DFT results

Calculations on monoclinic Na<sub>3</sub>BP<sub>2</sub>O<sub>8</sub> in C2/c with r²SCAN yield a cell volume per atom of 11.7 Å3/atom. When Na3BP2O8 (C2/c) is measured, the volume is 11.78 Å³/atom (diffraction). With r²SCAN, we obtain for tetragonal Ca<sub>2</sub>NiCu<sub>3</sub>Ge<sub>4</sub> in P-4m2 a heat of formation of -0.40 eV/atom. Calculations on LiSr2CoN2 in P42/mnm with r²SCAN yield a total magnetic moment per atom of 0.33 μ_B/atom. With r²SCAN shifted to the HSE06 gap, we obtain for trigonal Gd<sub>6</sub>ZnSi<sub>2</sub>S<sub>14</sub> in P3 a direct optical absorption onset E<sub>onset</sub> at 1 μm⁻¹ of 3.19 eV, a theoretical optical absorption onset relative to E<sub>g</sub> of 0.24 eV, a direct optical absorption onset E<sub>onset</sub> at 10 μm⁻¹ of 3.42 eV, a direct absorption coefficient at 589 nm of 0.00 per μm and a maximum theoretical PV efficiency for a 0.5-micrometer-thick absorber (direct absorption only) of 3.0 %. With r²SCAN, we obtain for TlYZnS3 in Cmcm an energy offset between the first and second valence bands of 0.41 eV. Calculations on Tl2LaPrS4 in P2/m with r²SCAN+rVV10 yield an electron density-of-states effective mass of 1.6 m_0, a N<sub>c</sub> at 300 K of 5.2e+19 cm^-3, an energy separation between the two lowest conduction bands of 0.05 eV, a hole mass of 0.40 m_0, a density-of-states mass m<sub>d</sub>* for holes of 0.41 m_0 and a valence band effective density of states N<sub>v</sub> at 300 K of 6.6e+18 cm^-3. Calculations on C14 ZrOs<sub>2</sub> with r²SCAN yield a reflectivity at 450 nm of 58 %, a reflectivity at 550 nm of 62 %, a reflectivity at 633 nm of 65 % and a reflectivity at 650 nm of 65 %. With r²SCAN, we obtain for orthorhombic FeNi<sub>5</sub> in Cmmm a nearest-neighbour Fe–Ni distance of 2.46 angstrom and a Ni–Ni nearest-neighbor distance of 2.46 angstrom. With r²SCAN, we obtain for trigonal Ti<sub>6</sub>CN in P-31c a bare conduction-electron plasma energy E<sub>p</sub> of 1.78 eV, a minimum Drude plasma frequency over polarization directions of 1.66 eV, a position of the lowest plasmon resonance of 17.30 eV, a localized surface plasmon resonance quality factor −ε<sub>1</sub>/ε<sub>2</sub> at 633 nm of 0.04, an opaque-surface solar absorptance α<sub>sol</sub> of 45 % and a VLT (10 nm film) of 25 %. With r²SCAN+rVV10, we obtain for rhombohedral AuSn<sub>2</sub>SeS<sub>3</sub> in R-3m a rigidity modulus of 15.5 GPa, an elastic modulus of 41.9 GPa, a Poisson ratio of 0.35, a volumetric mass density of 5.75 g/cm3, a B of 39.8 GPa and a universal anisotropy index A^U of 3.4. With r²SCAN, we obtain for tetragonal La<sub>5</sub>Cu<sub>2</sub>Sb in I4/mcm an electric field gradient V<sub>zz</sub> at Cu of -2.46 ×10²¹ V/m², a quadrupole asymmetry parameter for copper of 0.62, a Cu quadrupolar coupling constant C<sub>Q</sub> (absolute value) of 13.1 MHz, a highest NQR transition frequency for Cu of 6.96 MHz, an electric field gradient V<sub>zz</sub> at Sb of -8.76 ×10²¹ V/m² and a quadrupole asymmetry parameter for antimony of 0.00. With r²SCAN+U, we obtain for trigonal MnBPO<sub>4</sub>(OH)<sub>2</sub> in P3<sub>1</sub>21 an electron mass m* in the basal (ab) plane of 0.56 m_0 and an electron m* (∥ c) of 0.57 m_0. Calculations on K3Bi2(AsO4)3 in C2/c with r²SCAN yield a cell volume per atom of 15.4 Å3/atom. In experiments on it, the volume is 15.38 Å³/atom (293 K, diffraction). Calculations on chalcopyrite lithium aluminum ditelluride with r²SCAN+rVV10 yield an electric field gradient V<sub>zz</sub> at Li of 0.051 ×10²¹ V/m², a quadrupole asymmetry parameter for lithium of 0.00, a Li quadrupolar coupling constant C<sub>Q</sub> (absolute value) of 0.049 MHz, a highest NQR transition frequency for Li of 0.024 MHz, an electric field gradient V<sub>zz</sub> at Al of 0.123 ×10²¹ V/m² and a quadrupole asymmetry parameter for aluminum of 0.00. Calculations on orthorhombic Co<sub>3</sub>IrSi<sub>2</sub> in Pmc2<sub>1</sub> with r²SCAN yield a nearest-neighbour Co–Si distance of 2.24 angstrom and a nearest-neighbour Ir–Si distance of 2.41 angstrom. With r²SCAN, we obtain for tetragonal La<sub>2</sub>MnNi<sub>4</sub>Ge<sub>3</sub> in P-4m2 a fractional change in magnetic moment per fractional change in volume of 0.45 and a B of 115 GPa. Calculations on tetragonal CaAuGa<sub>6</sub> in P4/mmm with r²SCAN yield a rigidity modulus of 12.7 GPa, an elastic modulus of 35.8 GPa, a Poisson ratio of 0.41, a volumetric mass density of 6.98 g/cm3, a B of 66.3 GPa and a universal anisotropy index A^U of 1.1. Calculations on HgIn4Te3 in Pmn21 with r²SCAN+rVV10 yield a bulk modulus B<sub>0</sub> of 31 GPa. With r²SCAN, we obtain for tetragonal YFeSb<sub>2</sub> in P4/nmm an occupation n_4d per Y atom of 2.2, an Y 4d-band center vs. E<sub>F</sub> (occupied states) of -2.76 eV, an occupation n_3d per Fe atom of 6.7, a Fe 3d-band center vs. E<sub>F</sub> (occupied states) of -2.91 eV, an occupation n_5s per Sb atom of 1.6 and a Sb 5s-band center vs. E<sub>F</sub> (occupied states) of -9.81 eV. Calculations on orthorhombic C<sub>11</sub>H<sub>10</sub>N<sub>4</sub>O in Aea2 with HSE06 yield a theoretical band gap of 4.14 eV. Calculations on LiInP2Se6 in C2 with r²SCAN + spin-orbit coupling yield a valence-band spin splitting Δ<sub>v</sub> of 10 meV, a CB spin splitting of 0.00 meV and a linear spin-splitting coefficient of the conduction band of 0.15 eV Å. With r²SCAN+rVV10, we obtain for LaInAs in P4/nmm a ⟨V<sub>Bader</sub>⟩(La) of 23.3 Å³, a ⟨V<sub>Bader</sub>⟩(In) of 28.7 Å³ and a ⟨V<sub>Bader</sub>⟩(As) of 32.6 Å³. With HSE06, we obtain for triclinic MnCr<sub>2</sub>Ti<sub>3</sub>(PO<sub>4</sub>)<sub>6</sub> in P1 a theoretical minimum direct energy gap of 1.84 eV. With r²SCAN, we obtain for orthorhombic K<sub>2</sub>EuNb<sub>5</sub>O<sub>15</sub> in Pbam a valence band effective density of states N<sub>v</sub> at 300 K of 4.9e+20 cm^-3, an E(VB) − E(VB−1) in the spin channel of the valence-band maximum of 0.00 eV and a depth of the opposite-spin valence-band top below the VBM of 0.16 eV.